Calculated properties

Q: What does rev-vdW-DF2 give for GeAsSe (Pnna, no. 52) (+0.75% biaxial strain in the (001) plane)?
A: The volume is 25.9 Å³ per atom.
As measured, unstrained GeAsSe (Pnna) has a volume of 24.94 Å³/atom (diffraction).

Task: estimate the rVV10 result for C6H8N10O10 (P-1, no. 2) (at 6 GPa).
Answer: volume 8.4 Å³ per atom
Experiment gives C6H8N10O10 (P-1) at ambient pressure a volume of 10.11 Å³/atom (173 K, diffraction).